DFT-PBE gives Sc₇Mg in P6̄m2 (+2.4% biaxial strain in the (0001) plane) a calculated energy gap of 0.00 eV.

DFT-PBEsol gives InLaBaO₄ in I4mm (remark: doubtful) a hole effective mass mh* harmonically averaged over directions of 1.028 m0.

DFT-PBEsol gives MnZnTe2 in P-4m2 (+1.5% biaxial strain in the (001) plane, other dimensions held) a net spin moment of 0.00 μ_B/atom.

DFT-PBEsol predicts that Au₂PdPt in P2/m has a cell volume per atom of 15.8 Å3/atom.

PET-MAD-S 1.6 (machine-learned potential) gives calcite-type GaBO₃ (+2.4% biaxial strain in the (0001) plane) a cell volume per atom of 8.9 Å3/atom. Experiment gives unstrained GaBO3 (R-3c) a volume of 8.53 Å³/atom (100 K, diffraction).

DFT-PBEsol predicts that MgGeO2 in Cmc21 has a lattice constant a of 4.265 Å, a unit cell dimension b of 4.483 Å, a c lattice constant of 9.902 Å, a theoretical density of 4.524 g/cm^3 and an average nearest-neighbor distance of 1.933 Å.

PBE0@PBE predicts that SnGeO3 in C2/m (+0.75% biaxial strain in the (001) plane) has a calculated energy gap of 1.96 eV.

GFN1-xTB (tight binding) predicts that Mo₂W₂S₃Se₅ in P3m1 (-3% biaxial strain in the (0001) plane, other dimensions held) has a hole effective mass mh* harmonically averaged over directions of 1.217 m0, a strain energy per atom of 21.07 meV atom⁻¹ and a mean in-plane normal stress in the tension-positive convention of -6.434 GPa.

GFN1-xTB (tight binding) predicts that Ga₄InAs₅ in R3m has a cell volume per atom of 24.2 Å3/atom.

DFT (LDA) predicts that hexagonal MgCsCl₃ has an effective mass of electrons of 0.34 m0.

DFT-PBEsol gives Pt₂WTaTe₈ in P2/m a heat of formation of -0.13 eV per atom.

DFT (r2SCAN) gives Nb₂CP in P6₃/mmc a heat of formation of -0.92 eV per atom.

PET-OMat-S (machine-learned potential) predicts that BaSr2Sn3O9 in P-3m1 has a softest optical mode frequency at q = 0 (negative if unstable) of -125.1 cm^-1.

PBE+U gives V₂InAgO₆ in P4/mmm (remark: doubtful) a net spin moment of 0.16 μ_B/atom.

DFT-PBE predicts that rock salt PbS has a Voigt–Reuss–Hill shear modulus of 30.40 GPa, an isotropic Young's modulus in the Voigt–Reuss–Hill (VRH) scheme of 76.61 GPa, an elastic constant C11 of 125.9 GPa, an elastic constant C12 of 16.81 GPa and an elastic constant C44 of 20.12 GPa. Measurements on it find a shear modulus of 31.9 GPa (galena, single crystal, 298 K), a Young's modulus of 70.2 GPa (300 K, from measured sound speeds, ultrasonic pulse-echo), a C11 of 127 GPa (rock salt, 300 K), a C12 of 29.8 GPa (cubic) and a C44 of 24.8 GPa (galena, single crystal, 298 K).

DFT (LDA) gives a freestanding sheet of SnTiSe₄ (-1.5% biaxial strain in its plane) a softest optical mode frequency at q = 0 (negative if unstable) of 24.60 cm^-1.

GFN1-xTB (tight binding) gives 2H-WSSe in P63mc a bulk modulus of 60 GPa.

DFT (r2SCAN) predicts that Li₂GeO₃ in Cmc2₁ (-0.5% biaxial strain in the (010) plane) has a cell volume per atom of 10.5 Å3/atom. When unstrained Li2GeO3 (Cmc21) is measured, the volume is 10.66 Å³/atom (diffraction).

LDA (VWN) gives Sc2FeAl3 in R-3m a net spin moment of 0.22 μ_B/atom.

DFT (LDA) gives ScB₃N₄ in Imm2 (at 3 GPa) an average DOS within approximately ±0.2 eV of the Fermi level of 0.129 states/eV per atom.

PBE+U predicts that Sn₃FeKO₈ in Cm has a heat of formation of -2.02 eV per atom.

SevenNet-l3i5 (machine-learned potential) gives FeTiLa₂O₆ in R3̄ (+2% biaxial strain in the (0001) plane) a cell volume per atom of 13.0 Å3/atom.

PET-OMat-S (machine-learned potential) predicts that Nb₂TaP₃ in Cm has a Voigt–Reuss–Hill shear modulus of 110.3 GPa and an isotropic Young's modulus in the Voigt–Reuss–Hill (VRH) scheme of 277.6 GPa.

DFT (r2SCAN) gives RuZrVN₃ in P6̄ a calculated energy gap of 0.00 eV.